## BiCdBaCl (P4/nmm)
SevenNet-l3i5 (machine-learned potential) results
Voigt–Reuss–Hill shear modulus: 8.69 GPa
polycrystalline Young's modulus (Hill): 23.88 GPa
elastic stiffness constant C11: 43.29 GPa
elastic stiffness constant C12: 30.06 GPa
elastic stiffness constant C13: 24.55 GPa
elastic stiffness constant C33: 40.71 GPa

## L10 PtNi (P4/mmm), +1.5% shear strain between [001] and [100]
r2SCAN+rVV10 results
calculated band gap: 0.00 eV
experiment: unstrained Pt0.5Ni0.5 (alloy, disordered fcc, Fm-3m): band gap 0 eV (a metal, no gap)

## Ni6Pt2Fe (C2/m)
DFT (r2SCAN) results
ΔE_f: -0.09 eV per atom

## Pt2LaSrP2 (P-3m1)
DFT-PBEsol results
average DOS within approximately ±0.2 eV of the Fermi level: 0.222 states/eV per atom
Voigt–Reuss–Hill shear modulus: 47.51 GPa
polycrystalline Young's modulus (Hill): 124.2 GPa
elastic stiffness constant C11: 210.3 GPa
elastic stiffness constant C12: 116.5 GPa
elastic stiffness constant C13: 56.95 GPa

## V4TiC5 (R-3m)
AM05 results
average DOS within approximately ±0.2 eV of the Fermi level: 0.418 states/eV per atom

## O3-RhNaO2
DFT-PBEsol results
V/N: 10.7 Å3/atom
experiment: volume 10.75 Å³/atom (diffraction)

## Al2ZnO4 spinel, +0.5% uniaxial strain along [110]
DD-r2SCANH results
calculated band gap: 7.47 eV

## cubic perovskite NiSmO3
PBEsol+DMFT results
long-time d-shell moment in the paramagnet (maximum over sites): 0.447 μ_B
largest instantaneous d-electron local moment: 1.298 μ_B
quasiparticle mass renormalization: 2.366

## RhMgCa2O6 (R-3), -3.6% biaxial strain in the (0001) plane
hybrid DFT (HSE06) results
remark: not the ground state
magnetic moment per atom: 0.30 μ_B/atom

## Al2LuLaO6 (P4/mmm)
hybrid DFT (HSE06) results
a: 3.719 angstrom
lattice constant c: 7.433 angstrom
density: 7.492 g/cm3
average nearest-neighbor distance ⟨d_NN⟩: 2.000 angstrom
minimum first-shell distance around Lu: 2.586 angstrom
longest Lu–X distance (X = first-shell neighbor): 2.630 angstrom

## Rb4Te3Se (Pm)
DFT (r2SCAN) results
density: 4.292 g/cm3
average nearest-neighbor distance ⟨d_NN⟩: 3.166 angstrom
a: 5.868 angstrom
cell length b: 4.818 angstrom
lattice constant c: 11.00 angstrom
angle between the a and c axes of the conventional cell: 90.68 °

## W7Co6 (R-3m), -2.4% biaxial strain in the (10-10) plane
HSEsol results
average DOS within approximately ±0.4 eV of the Fermi level: 0.474 states/eV per atom

## PbRh2Cr (I4/mmm)
optB88-vdW results
calculated band gap: 0.00 eV

## Ni2CoFeB4 (Pm), -3% uniaxial strain along [100]
DFT-PBEsol results
average DOS within approximately ±0.2 eV of the Fermi level: 0.397 states/eV per atom
E(ε) − E(0): 8.883 meV atom⁻¹
uniaxial stress (tension positive): -12.60 GPa

## EuFCl (P4/nmm), -1% uniaxial strain along [001]
DFT-PBEsol results
mean transverse strain ε_trans: 0.358 %

## In2Si2O7 (C2/m), -4.5% biaxial strain in the (010) plane
hybrid DFT (HSE06) results
calculated min. direct gap: 4.789 eV
E(ε) − E(0): 41.60 meV atom⁻¹
average in-plane stress (σ_xx + σ_yy)/2 (tensile > 0): -12.09 GPa

## VHfSi (P4/nmm)
SevenNet-0 (machine-learned potential) results
V/N: 16.0 Å3/atom

## Ge3As2Sb (C2/m), +3% biaxial strain in the (001) plane, other dimensions held
rev-vdW-DF2 results
E(ε) − E(0): 14.58 meV atom⁻¹
average in-plane stress (σ_xx + σ_yy)/2 (tensile > 0): 2.924 GPa

## willemite-type Zn2GeO4
rigid-ion Morse (force field) results
V/N: 13.2 Å3/atom
experiment: volume 13.41 Å³/atom (diffraction)

## Cd4FeHf (F-43m)
DFT-PBEsol results
remark: not the ground state; doubtful
magnetic moment per atom: 0.24 μ_B/atom

## Fe7MnTa4Hf4 (P-43m)
DFT (r2SCAN) results
V/N: 14.8 Å3/atom

## SnZnMn6 (Pm), at 8 GPa
HISS results
remark: doubtful: the cells may be in different spin or electronic states, so their differences needn't come from the stated change
magnetic moment per atom: 0.01 μ_B/atom

## FeCo6Ge (P-6m2)
DFT (r2SCAN) results
average DOS within approximately ±0.2 eV of the Fermi level: 0.975 states/eV per atom
spin polarisation of the electronic states near the Fermi level: -67.50 %
elastic stiffness constant C11: 166.0 GPa
elastic stiffness constant C12: 299.7 GPa
elastic stiffness constant C13: 129.9 GPa
elastic stiffness constant C33: 280.8 GPa

## C4H5N3O5 (P-1), at 3 GPa
DFT (LDA) results
directional harmonic mean hole mass ⟨1/m_h*⟩⁻¹: 2.940 m_e

## Cu3V (Pmmn)
DFT (r2SCAN) results
ΔE_f: 0.15 eV per atom

## Ga3B2As5 (Imm2)
MS0 results
remark: doubtful
CBM effective mass: 0.36 m_e

## Pt6CoSi7 (P4/mmm)
LDA (VWN) results
calculated band gap: 0.00 eV

## In5Ga3Se7S (P3m1), +1.6% biaxial strain in the (0001) plane
MACE-MPA-0+D3(BJ) (machine-learned potential) results
E(ε) − E(0): 4.118 meV atom⁻¹
average in-plane stress (σ_xx + σ_yy)/2 (tensile > 0): 1.437 GPa

## Bi2CuU (P4/nmm)
HISS results
remark: not the ground state
average DOS within approximately ±0.2 eV of the Fermi level: 0.378 states/eV per atom
spin polarisation of the electronic states near the Fermi level: 35.80 %
largest atomic spin magnetic moment: 2.146 μ_B

## CoAg4Al3 (R3m), spins ferromagnetic
DFT-PBEsol results
V/N: 15.2 Å3/atom

## AuSnCo6In4 (P3m1)
DFT-PBEsol results
V/N: 15.8 Å3/atom

## Bi2STe2 (P2/m)
r2SCAN+D3(BJ) results
ΔE_f: -0.30 eV per atom